Simulation summary

| Formula | Space group | Case | lab value | Functional | Result |
|---|---|---|---|---|---|
| Y3BiO4Se2 | Amm2 | +0.5% biaxial strain in the (010) plane | - | r2SCAN meta-GGA | strain-induced change in total energy 0.394 meV/atom; direction-averaged in-plane stress σip (positive for tension) 0.866 GPa |
| 2H-SnS2 | P-3m1 | - | band gap 2.14 eV (300 K, optical absorption) | GW (G₀W₀@PBE) | calculated band-gap energy 2.1 eV |
| GaIn3Se3S | #156 | under biaxial strain of +0.75% in the (0001) plane | - | PBE+D3(BJ) | unit-cell parameter a 3.954 Å; cell length c 16.38 Å; crystallographic density Dx 5.117 g cm⁻³; average nearest-neighbor distance 2.593 Å; shortest Ga–X distance (X in the first shell) 2.535 Å; maximum distance from Ga to its first-shell neighbors 2.632 Å |
| MoTaC2 | #123 | [110] axis strained uniaxially by +2% | - | r2SCAN+D3(BJ) | calculated band-gap energy 0.0 eV |
| Ba2Ti2N3F3 | Cm | +2.4% biaxial strain in the (010) plane | - | DFT (PBE) | calculated band-gap energy 0.0 eV |
| Mn2SmSi2 | #139 | -3% biaxial (001) strain at constant perpendicular cell length | - | DFT (PBEsol) | average nearest-neighbor distance 2.438 Å; shortest Mn–X distance (X in the first shell) 2.313 Å; maximum distance from Mn to its first-shell neighbors 2.313 Å |
| SnCdO2 | #129 | - | - | HSE06 hybrid DFT | calculated minimum direct band gap 1.842 eV |
| Sr8Sb4OH2 | #139 | - | - | vdW-DF | calculated band-gap energy 1.2 eV |